When Sc2GeSiO7 [#12] (C2/m-type order, 100% pairs of dissimilar atoms) is calculated with DFT (PBEsol), the volume per atom is 12.0 Å3/atom.
We ran revTPSS on SnPbSTe [#123] (under 2 GPa pressure) and found that its volume per atom is 28.5 Å3/atom.
We ran PET-MAD-S 1.6 (machine-learned potential) on ZrHfO4 [#115] (+1.2% [001] uniaxial strain) and found that its volume per atom is 11.3 Å3/atom.
We ran MACE-MPA-0 (machine-learned potential) on NbDyS4 [#119] (under 3 GPa pressure) and found that its volume per atom is 23.8 Å3/atom.
We ran r2SCAN+rVV10 on WPF [#187] (under 1 GPa pressure) and found that its volume per atom is 14.4 Å3/atom.
We ran DFT (PBEsol) on TiHfN2 [#187] and found that its volume per atom is 10.4 Å3/atom.
When TaNb4CrN6 [P3m1] (+0.8% uniaxial strain along [11-20]) is calculated with r2SCAN meta-GGA, the volume per atom is 10.5 Å3/atom.
When AlBP2 [#187] is calculated with PBE+D3(BJ), the volume per atom is 19.4 Å3/atom.
When Co2SrP2 [#139] is calculated with CHGNet 0.3.0 (machine-learned potential), the volume per atom is 16.5 Å3/atom. In experiments on it, the volume is 16.71 Å³/atom (diffraction).
We ran DFT-LDA on Cr5Te8 [#164] (under 1 GPa pressure) and found that its volume per atom is 22.9 Å3/atom.
When RhMnGe [#189] is calculated with DFT (PBEsol), the volume per atom is 14.3 Å3/atom. As measured, RhMnGe (Ima2) has a volume of 14.71 Å³/atom (diffraction).
When TaAlPb2O6 [#123] is calculated with DFT (PBEsol), the volume per atom is 12.2 Å3/atom.
When HfNb4N5 [I4/mmm] (at 3 GPa) is calculated with PET-OMAD-S (machine-learned potential), the volume per atom is 10.6 Å3/atom.
When PtRu [#166] ((0001) plane strained biaxially by -0.5%) is calculated with r2SCAN meta-GGA, the volume per atom is 14.3 Å3/atom.
When Zn2Mg3O5 [#166] (+1.5% [0001] uniaxial strain) is calculated with SevenNet-l3i5 (machine-learned potential), the volume per atom is 9.9 Å3/atom.
We ran PET-OMAD-S (machine-learned potential) on Hg2BaAs2 [#139] (-1.2% [110] uniaxial strain) and found that its volume per atom is 25.5 Å3/atom.
When InMo3Te3 [#176] ((0001) plane strained biaxially by -3%) is calculated with PET-OMAD-S (machine-learned potential), the volume per atom is 23.5 Å3/atom.
We ran r2SCAN meta-GGA on SnZrPb2O6 [#225] and found that its volume per atom is 14.0 Å3/atom.
We ran DFT-LDA on B2 AlRu [#221] and found that its volume per atom is 12.9 Å3/atom. In experiments on it, the volume is 13.39 Å³/atom (diffraction).
We ran DFT (PBEsol) on AlGaLi2O4 [#12] ((010) plane strained biaxially by -3%) and found that its volume per atom is 8.1 Å3/atom.
We ran r2SCAN meta-GGA on 4H-ZnS [P63mc] and found that its volume per atom is 19.6 Å3/atom. When it is measured, the volume is 19.81 Å³/atom (4-layer polytype, diffraction).
When TaMoN2 [P-6m2] is calculated with MACE-MPA-0 (machine-learned potential), the volume per atom is 10.5 Å3/atom.
When CaSiO3 [#167] is calculated with DFT (PBEsol), the volume per atom is 9.3 Å3/atom. In the lab, CaSiO3 (P-1) shows a volume of 13.36 Å³/atom (diffraction).
We ran r2SCAN meta-GGA on SiGe3O8 [#5] and found that its volume per atom is 14.5 Å3/atom.
When ZrNb [R-3m] is calculated with PET-OMAD-S (machine-learned potential), the volume per atom is 19.9 Å3/atom.
When Sn3MgSe4 [#47] (under 4.5 GPa pressure) is calculated with DFT-LDA, the volume per atom is 23.0 Å3/atom.
When Zr2CS2 [#139] is calculated with PBE+D3(BJ), the volume per atom is 19.8 Å3/atom.
When Ga2BiLaO6 [#123] is calculated with SevenNet-l3i5 (machine-learned potential), the volume per atom is 11.9 Å3/atom.
When Ti3HfSi4 [#47] (under 7.5 GPa pressure) is calculated with DFT (PBEsol), the volume per atom is 14.2 Å3/atom.
When InN [#216] ((001) plane strained biaxially by -4.5%) is calculated with r2SCAN meta-GGA, the volume per atom is 15.0 Å3/atom. Experimentally, unstrained InN (P63mc) has a volume of 15.39 Å³/atom (diffraction).
We ran MACE-MPA-0 (machine-learned potential) on VWN2 [#194] (+1.2% [11-20] uniaxial strain) and found that its volume per atom is 9.4 Å3/atom.
We ran PBE+D3 on MgCaCl4 [#12] and found that its volume per atom is 25.3 Å3/atom.